Computed values

formula & space group & system & method & remark & result & experiment \\
\hline
FeLa$_2$O$_6$Sc & R$\bar{3}$ & - & DFT-r2SCAN & - & highest spin magnetic moment among all atomic sites 0.932 μB & - \\
ordered In$_{0.5}$Ga$_{1.5}$O$_3$ & Cm & -3% uniaxial strain parallel to [001] & HSE06@PBE & - & computed E$_g$^dir 2.833 eV & In0.5Ga1.5O3 (alloy, monoclinic beta-Ga2O3 type (dominant), C2/m): band gap 4.55 eV (film) \\
SnGe3HfSiN8 & Pm & - & MACE-MPA-0 (machine-learned potential) & - & volume per atom 14 Å3/atom & - \\
Ca$_2$GaO$_6$Ta & I4/m & - & DFT-PBEsol & - & static k value 37 & Ca2GaO6Ta (complex perovskite): static permittivity 25 (at microwave frequency) \\
Sc3InAl2N6 & P4mm & +0.8% biaxial strain in the (001) plane & PET-MAD-S 1.6 (machine-learned potential) & - & lowest zone-centre optic mode frequency (negative when imaginary) -163.0 cm-1 & - \\
zinc-blende Si$_{0.5}$Ge$_{0.5}$ & F$\bar{4}$3m & - & DFT-r2SCAN & - & total-energy difference E − E_P3m1 -9.75 meV atom⁻¹ & - \\
ordered AlP$_{0.75}$Sb$_{0.25}$ & Amm2 & - & GFN1-xTB (tight binding) & - & volume per atom 22 Å3/atom & - \\
CdIn$_4$O$_8$Zn & F$\bar{4}$3m & - & MACE-MPA-0 (machine-learned potential) & without LO-TO splitting & highest Γ-point phonon frequency 596 cm-1 & - \\
AlGaN$_3$Sc & P3m1 & - & DFT-HSE06 & - & computed E$_g$^dir 3.302 eV & - \\
ordered Hf$_{0.25}$Ti$_{0.75}$O$_2$ & Cmmm & +0.75% (010) biaxial strain & DFT-PBEsol & doubtful & electron band mass 1.01 m_e & - \\
ordered Ga$_{0.4}$Al$_{0.6}$Sb & Imm2 & - & DFT-r2SCAN & - & longest Ga bond length in the first coordination shell 2.664 Å & - \\
AgTe$_2$V & R$\bar{3}$m & same cell size and shape as AgSbTe$_2$ & DFT-PBEsol & - & magnetic moment per atom 0.5 μ_B/atom & - \\
Hf2NbNiSi4 & Pm & - & DFT-PBEsol & - & enthalpy of formation -0.6 eV/atom & - \\
3R-CuLaO$_2$ & - & - & DFT-PBEsol & - & lowest zone-centre optic mode frequency (negative when imaginary) 113.2 cm-1; average electronic part of the relative permittivity 4.924; zero-frequency electronic refractive index (directional average) 2.219; refractive index difference n$_e$ − n$_o$ -0.119 & - \\
ordered In$_{0.5}$Ga$_{0.5}$Sb & R$\bar{3}$m & - & LAK & - & electronic density of states near the Fermi level (within about 0.2 eV) 0.559 states/eV per atom; Fermi-surface average of v$_F$ 8.960 10⁵ m/s & - \\
Al$_2$LuO$_6$Y & P$\bar{3}$m1 & +0.8% (10$\bar{1}$0) biaxial strain & HSE06@PBE & - & computed E$_g$^dir 5.546 eV & - \\